Calculated properties

We ran DFT (PBE) on orthorhombic VMoGeSi3 [Amm2] and found that its volume is 13.8 Å³/atom.

When Ba3AsPO8 [R3m] (+3% uniaxial strain along [0001]) is calculated with GLLB-SC, the mean electron mass is 0.57 m_e.

We ran r2SCAN meta-GGA on trigonal Zr3WMo2N6 [P3m1] (under 10 GPa pressure) and found that its lattice constant a is 2.960 Å, its lattice constant c is 17.14 Å, its density is 9.365 g/cm³, its mean distance to the nearest neighbour is 2.209 Å, its shortest distance from Mo to its first shell of neighbours is 2.171 Å and its longest distance from Mo to its first shell of neighbours is 2.217 Å.

We ran MACE-MPA-0 (machine-learned potential) on rhombohedral Mg2TiGeO6 [R3] (remark: without LO-TO splitting) and found that its top optical phonon is 684 cm-1.

We ran SCAN on tetragonal SrMnPb2 [P4/nmm] and found that its density of states within about 0.2 eV of the Fermi level is 0.660 states/eV per atom and its largest spin moment on one atom is 4.007 μB.

When rhombohedral ordered AlAs0.5Sb0.5 [R3m] (ε_biax = +1.5% in the (0001) plane) is calculated with PBE+D3(BJ) (remark: without LO-TO splitting), the top optical phonon is 356 cm-1.

We ran DFT (PBEsol) on trigonal PdNi6Cu2Sn3 [P-3m1] (under 3 GPa pressure) and found that its volume is 12.9 Å³/atom.

When a sheet of SnSeTe (on the lattice of MoSeTe) is calculated with DFT (PBEsol) (remark: doubtful), the work function is 5.38 eV.

We ran PET-MAD-S 1.6 (machine-learned potential) on monoclinic AgAlB4C4 [P2/m] and found that its lowest optical phonon at the zone centre (negative if imaginary) is 47.20 cm⁻¹.

We ran RPBE on zinc-blende AlP [F-43m] and found that its volume is 21.2 Å³/atom.

When HfTiN2 [P4/mmm] is calculated with PET-OMat-S (machine-learned potential), the bulk modulus is 261 GPa.

When In2GaAlN4 [Cm] (-0.75% uniaxial strain along [100]) is calculated with GFN1-xTB (tight binding), the energy relative to the unstrained cell is 0.270 meV/atom and the uniaxial stress, positive in tension is -0.813 GPa.

When SrCeO3 [P3m1] (-3% biaxial strain in the (0001) plane, other dimensions held) is calculated with r2SCAN meta-GGA (remark: doubtful), the mean electron mass is 8.73 m_e.

We ran HSE06@PBE on a nanosheet of CaSn3O4 and found that its calculated band gap is 2.68 eV.

When monoclinic Ti2SiO6 [C2] ([001] axis strained uniaxially by -3%) is calculated with DFT (PBEsol), the longest distance from Ti to its first shell of neighbours is 1.820 Å.

We ran MACE-MPA-0 (machine-learned potential) on Cd6Se5Te [Cm] and found that its energy of formation is -0.61 eV/atom.

We ran WC on wurtzite aluminium antimonide (ε_biax = -2.25% in the (10-10) plane) and found that its lowest optical phonon at the zone centre (negative if imaginary) is 36.89 cm⁻¹.

When marcasite-type ruthenium diantimonide (ε_biax = -1.5% in the (100) plane) is calculated with PET-OMat-S (machine-learned potential), the energy relative to the unstrained cell is 5.959 meV/atom and the mean in-plane stress, positive in tension is -2.952 GPa.

We ran MS2 on rhombohedral ScBiFe2O6 [R3] (spin polarization neglected) (remark: doubtful: it includes the strain energy of another functional's geometry) and found that its energy relative to the ferromagnetic start is 60.39 meV per Fe atom.

We ran DFT (PBEsol) on rhombohedral bismuth antimonide [R3m] (ε_biax = +4.5% in the (11-20) plane) and found that its volume is 34.3 Å³/atom.

We ran rigid-ion Morse (force field) on Fe2O3 [R-3c] (-4.5% biaxial strain in the (0001) plane, other dimensions held) and found that its energy relative to the unstrained cell is 72.40 meV/atom and its mean in-plane stress, positive in tension is -29.81 GPa.

We ran GFN1-xTB (tight binding) on SnSi3C4 [Amm2] (-1.6% uniaxial strain along [100]) and found that its mean electron mass is 0.42 m_e.

We ran PET-OMat-S (machine-learned potential) on beta-silver mercuric iodide ((001) in-plane biaxial strain of +2.4%, no out-of-plane cell relaxation) and found that its energy relative to the unstrained cell is 3.217 meV/atom and its mean in-plane stress, positive in tension is 0.501 GPa.

We ran DFT (PBE) on rock-salt MgS [Fm-3m] (+1.8% shear strain between [001] and [110]) and found that its calculated band gap is 2.67 eV.

When MgPdF4 [Cmmm] is calculated with MACE-MPA-0 (machine-learned potential), the shear modulus (Hill average) is 31.53 GPa and the Young's modulus (Hill average) is 84.79 GPa.

Experiment gives TiZrO4 (zirconium titanate, Zr/Ti disordered, Pbcn) a highest zone-centre phonon of 790 cm⁻¹ (powder, Raman spectroscopy). When TiZrO4 [Cmmm] is calculated with DFT (PBEsol) (remark: without LO-TO splitting), the top optical phonon is 788 cm-1.

We ran r2SCAN meta-GGA on rhombohedral Co3NiSi4 [R3] and found that its density of states within about 0.2 eV of the Fermi level is 0.376 states/eV per atom.

In the lab, GaN (P63mc) shows a volume of 11.52 Å³/atom (diffraction). We ran DFT (PBEsol) on wurtzite GaN [P63mc] and found that its volume is 11.8 Å³/atom.

When monoclinic Al6TeSe2S3 [Cm] is calculated with HSE06@PBE, the calculated band gap is 1.93 eV.

We ran rev-vdW-DF2 on trigonal ZnMg2SnO5 [P3m1] and found that its density is 4.831 g/cm³, its mean distance to the nearest neighbour is 2.023 Å, its lattice constant a is 3.316 Å, its lattice constant c is 11.29 Å and its mean distance from the Mg site to its 3 nearest neighbours is 1.980 Å.

When a nanosheet of scandium sesquitelluride is calculated with HSE06 hybrid DFT, the electron affinity is 4.47 eV.

When Hf2Au [I4/mmm] is calculated with PBE+SOC, the density of states within about 0.2 eV of the Fermi level is 0.377 states/eV per atom and the mean Fermi velocity is 4.737 10⁵ m/s.